With DFT (LDA), we obtain for MgSe2 in R-3m ((0001) plane strained biaxially by +2.4%) (remark: without LO-TO splitting) a top optical phonon of 272 cm⁻¹. With DFT-PBEsol, we obtain for B2 MgTl in Pm-3m (remark: without LO-TO splitting) a top optical phonon of 150 cm⁻¹. Calculations on SnGeSi in C2/m ((100) plane strained biaxially by -0.8%) with hybrid DFT (HSE06) (remark: without LO-TO splitting) yield a top optical phonon of 448 cm⁻¹. With PET-OMat-S (machine-learned potential), we obtain for Na2GeN2 in I4/mmm (remark: without LO-TO splitting) a top optical phonon of 935 cm⁻¹. With MACE-MPA-0 (machine-learned potential), we obtain for MgCd2Hg2Se5 in I-4m2 (-3.6% uniaxial deformation along [110]) (remark: without LO-TO splitting) a top optical phonon of 276 cm⁻¹. Calculations on ZrTiPt2Si2 in P-4m2 ((001) plane strained biaxially by -3%) with DFT-PBEsol (remark: without LO-TO splitting) yield a top optical phonon of 350 cm⁻¹. Calculations on NiTeSe4 in P-1 (in the unit cell of PtTeSe4) with rVV10 (remark: without LO-TO splitting) yield a top optical phonon of 227 cm⁻¹. With PET-OMat-S (machine-learned potential), we obtain for Ta4NiIr7 in C2/m ((001) plane strained biaxially by -2%) (remark: without LO-TO splitting) a top optical phonon of 216 cm⁻¹. When unstrained InSb (zinc blende, F-43m) is measured, the highest zone-centre phonon is 180 cm⁻¹ (Raman spectroscopy). Calculations on InSb (+2.4% uniaxial deformation along [001]) with DFT (r2SCAN) (remark: without LO-TO splitting) yield a top optical phonon of 172 cm⁻¹. Calculations on SrRh2B2N in I4/mmm (10 GPa) with optB88-vdW (remark: without LO-TO splitting) yield a top optical phonon of 1206 cm⁻¹. With hybrid DFT (HSE06), we obtain for C15b MgCu4Sn (remark: without LO-TO splitting) a top optical phonon of 296 cm⁻¹. Calculations on W2GaC in R3m with hybrid DFT (HSE06) (remark: without LO-TO splitting) yield a top optical phonon of 694 cm⁻¹. With DFT-PBEsol, we obtain for AgAl5 in P-62m (remark: without LO-TO splitting) a top optical phonon of 281 cm⁻¹. Measurements on InSe (gamma (layered), R3m) find a highest zone-centre phonon of 227 cm⁻¹ (Raman). Calculations on rock-salt InSe in Fm-3m with optB88-vdW (remark: without LO-TO splitting) yield a top optical phonon of 92 cm⁻¹. Calculations on CaLa2GeO in P4/mmm with SevenNet-l3i5 (machine-learned potential) (remark: without LO-TO splitting) yield a top optical phonon of 329 cm⁻¹. Calculations on ZrFeRhGa in F-43m with HSEsol (remark: without LO-TO splitting) yield a top optical phonon of 257 cm⁻¹. Experimentally, In2O3 (Ia-3) has a highest zone-centre phonon of 636 cm⁻¹ (at 10 K, by Raman spectroscopy, on a single crystal). Calculations on In2O3 in Pbcn (+4.5% biaxial strain in the (001) plane) with DFT (r2SCAN) (remark: without LO-TO splitting) yield a top optical phonon of 618 cm⁻¹. With DFT-PBEsol, we obtain for MgZn3S2Se2 in R3m (remark: without LO-TO splitting) a top optical phonon of 352 cm⁻¹. With DFT-PBEsol, we obtain for LiMoOsIn in F-43m (remark: without LO-TO splitting) a top optical phonon of 419 cm⁻¹. Calculations on In2Ga3As2Sb3 in Imm2 with DFT (r2SCAN) (remark: without LO-TO splitting) yield a top optical phonon of 235 cm⁻¹. With PET-OMat-S (machine-learned potential), we obtain for Cs4Au2BiSb in Amm2 (remark: without LO-TO splitting) a top optical phonon of 155 cm⁻¹. In experiments on unstrained ZnS (F-43m), the highest zone-centre phonon is 277 cm⁻¹ (Raman scattering at room temperature). With DFT-PBEsol, we obtain for sphalerite (ZnS) ((110) plane strained biaxially by +1.6%) (remark: without LO-TO splitting) a top optical phonon of 271 cm⁻¹. With HSE06+D3, we obtain for HBr phase III (1 GPa) (remark: without LO-TO splitting) a top optical phonon of 2391 cm⁻¹. With MACE-MPA-0 (machine-learned potential), we obtain for InBPSb in R3m (remark: without LO-TO splitting) a top optical phonon of 522 cm⁻¹. With DFT (r2SCAN), we obtain for InGa3P3As in Amm2 (+0.5% uniaxial strain along [001]) (remark: without LO-TO splitting) a top optical phonon of 363 cm⁻¹. Calculations on TaZrS3Te in P3m1 with rVV10 (remark: without LO-TO splitting) yield a top optical phonon of 352 cm⁻¹. Calculations on ZrHfGe2Sb2 in P4mm with DFT-PBEsol (remark: without LO-TO splitting) yield a top optical phonon of 219 cm⁻¹. Calculations on K2Mg2PAs in P4mm with DFT-PBEsol (remark: without LO-TO splitting) yield a top optical phonon of 322 cm⁻¹. With optB88-vdW, we obtain for SrMgZnGa2 in I-4m2 (remark: without LO-TO splitting) a top optical phonon of 259 cm⁻¹. Calculations on Pt2Mo-type VNi2 ((010) plane strained biaxially by +1.6%) with MEAM (force field) (remark: doubtful: it relaxed to a cell whose proportions differ from the given one's by over 8%; without LO-TO splitting) yield a top optical phonon of 356 cm⁻¹. Calculations on Si5CGe4 in R3m (-2% uniaxial deformation along [0001]) with DFT-PBEsol (remark: without LO-TO splitting) yield a top optical phonon of 751 cm⁻¹. Calculations on La2Zr2O5S2 in I4/mmm (at 6 GPa) with DFT (r2SCAN) (remark: without LO-TO splitting) yield a top optical phonon of 881 cm⁻¹.